Computed values

Crystal & Space group & Functional & Average volume per atom [A^3/atom] & lab value \\
\hline
RuNOF$_{3}$ & Aea2, orthorhombic & optB86b-vdW & 13.6 & - \\
SrI2 & P42/mnm & HSE & 49.5 & SrI2 (Pbca): volume 41.18 Å³/atom (diffraction) \\
TaScLaNaO$_{6}$ & Pc, monoclinic & DFT-LDA & 12.2 & - \\
V$_{2}$HfSrO$_{8}$ & P2$_{1}$/c, monoclinic & r2SCAN+U & 11.8 & - \\
CsSb$_{2}$O$_{6}$ & Fd$\bar{3}$m, cubic & r2SCAN+rVV10 & 15.3 & - \\
CuNb2AsS2 & P-3m1 & r²SCAN & 18.0 & - \\
Cs2RbCa2Mo2O8(AsO4) & C2/c & r²SCAN & 18.2 & - \\
CaBi2Te4 & R-3m & r2SCAN+rVV10 & 34.4 & - \\
SrMoO4 & P21/c & r2SCAN+U & 15.6 & SrMoO4 (I41/a): volume 14.71 Å³/atom (diffraction) \\
Zn$_{4}$HgSi$_{5}$As$_{10}$ & P1, triclinic & r2SCANh & 21.9 & - \\
Ca4Nd2Pb2CO & P4/mmm & r²SCAN & 24.6 & - \\
WSCl2 & C2/m & r2SCAN+U+rVV10 & 23.9 & - \\
TaGeSb & P4/nmm, tetragonal & GGA-PBEsol & 18.7 & - \\
ordered Ge$_{0.9}$Si$_{0.1}$ & Imm2, orthorhombic & r²SCAN & 22.5 & - \\
PdZn3 & I4/mmm & r²SCAN & 13.9 & - \\
VO$_{2}$ & I4/m, tetragonal & r²SCAN & 12.0 & VO2 (P21/c): volume 9.79 Å³/atom (diffraction) \\
GeP$_{3}$ & R$\bar{3}$m, rhombohedral & r2SCAN+rVV10 & 17.8 & volume 17.81 Å³/atom (diffraction) \\
Ta$_{2}$ZrS$_{6}$ & C2/m, monoclinic & r2SCAN+rVV10 & 20.4 & - \\
Bi3InTe4 & Pm & r2SCAN+rVV10 & 33.9 & - \\
Zr$_{24}$CrAl$_{3}$N$_{32}$ & P$\bar{3}$m1, trigonal & r²SCAN & 12.2 & - \\
Cs$_{2}$CdSe$_{2}$O$_{6}$ & R$\bar{3}$m, rhombohedral & HSE & 19.1 & volume 18.52 Å³/atom (298 K, diffraction) \\
ErLuO2(O2) & Cm & r²SCAN & 12.2 & - \\
AlSiS$_{3}$ & C2/m, monoclinic & r2SCAN+rVV10 & 19.2 & - \\
Mn$_{3}$Sb & P6$_{3}$/mmc, hexagonal & r²SCAN & 16.5 & - \\